Simulation summary

When WMo2Pt [P4/mmm] is calculated with PBEsol (remark: without LO-TO splitting), the highest Γ-point phonon frequency is 234 cm⁻¹.
When CdAg2Au [P-3m1, no. 164] is calculated with PBEsol (remark: without LO-TO splitting), the highest Γ-point phonon frequency is 166 cm⁻¹.
We ran r²SCAN on rock-salt HfC [Fm-3m] (at 16 GPa) (remark: without LO-TO splitting) and found that its highest Γ-point phonon frequency is 473 cm⁻¹.
When antifluorite Li2S [Fm-3m, no. 225] (at 10 GPa) is calculated with PBEsol (remark: without LO-TO splitting), the highest Γ-point phonon frequency is 475 cm⁻¹. As measured, Li2S (Fm-3m) at ambient pressure has a highest zone-centre phonon of 373 cm⁻¹ (powder, Raman spectroscopy).
We ran PBEsol on marcasite-type FeSe2 (remark: without LO-TO splitting) and found that its highest Γ-point phonon frequency is 327 cm⁻¹.
When hexagonal close-packed Os (at 6 GPa) is calculated with PBEsol (remark: without LO-TO splitting), the highest Γ-point phonon frequency is 231 cm⁻¹.
We ran PET-OMAD-S (machine-learned potential) on SnNi2Ti [Fm-3m, no. 225] (at 6 GPa) (remark: without LO-TO splitting) and found that its highest Γ-point phonon frequency is 227 cm⁻¹.
We ran PBEsol on fluorite CdF2 [Fm-3m] (+1.6% biaxial strain in the (001) plane) (remark: without LO-TO splitting) and found that its highest Γ-point phonon frequency is 315 cm⁻¹. In experiments on unstrained CdF2 (Fm-3m), the highest zone-centre phonon is 315 cm⁻¹ (300 K, Raman scattering).
When Ti2WRu3 [P4/mmm] is calculated with PBEsol (remark: without LO-TO splitting), the highest Γ-point phonon frequency is 330 cm⁻¹.
When CaC2-type BaO2 is calculated with PBEsol (remark: without LO-TO splitting), the highest Γ-point phonon frequency is 919 cm⁻¹. Experiment gives BaO2 (I4/mmm) a highest zone-centre phonon of 843 cm⁻¹ (powder, Raman).
We ran r²SCAN on alpha-Ti ((0001) biaxial strain, ε = -0.8%) (remark: without LO-TO splitting) and found that its highest Γ-point phonon frequency is 173 cm⁻¹.
When zinc-blende GaP [F-43m] (+1.6% biaxial strain in the (001) plane) is calculated with PBEsol (remark: without LO-TO splitting), the highest Γ-point phonon frequency is 349 cm⁻¹. Measurements on unstrained GaP (zincblende, F-43m) find a highest zone-centre phonon of 365 cm⁻¹ (quoted experimental phonon frequency).